DFT results

At the r2SCAN level, HfZr5C5 in #12 shows a bulk modulus of 204 GPa.
At the r2SCAN+rVV10 level, AgCuAl2Te4 in #82 shows a bulk modulus of 54 GPa.
At the r2SCAN+U level, SrV2(AsO4)2F2 in #1 shows a bulk modulus of 65 GPa.
According to r2SCAN+U, Nb2MoO6 in P2/c has a bulk modulus of 187 GPa.
According to r2SCAN+rVV10, KLaSi(CN2)4 in #18 has a bulk modulus of 47 GPa.
At the r2SCAN+rVV10 level, La5B2N6 in C2/m shows a bulk modulus of 139 GPa.
According to r2SCAN+U, natrochalcite-type NaNi2H3S2O10 has a bulk modulus of 69 GPa.
At the r2SCAN level, Sc4CoRu in #97 shows a bulk modulus of 88 GPa.
At the r2SCAN+rVV10 level, pilsenite (Bi4Te3) in #166 shows a bulk modulus of 37 GPa.
According to r2SCAN, HgGa2Se3 in #12 has a bulk modulus of 21 GPa.
According to r2SCAN, Hf2NbMn8Al in #156 has a bulk modulus of 87 GPa.
At the r2SCAN level, manganese selenogallate (MnGa2Se4) in #82 shows a bulk modulus of 39 GPa. In experiments on it, the bulk modulus is 44 GPa (low-pressure tetragonal phase, high-pressure X-ray diffraction).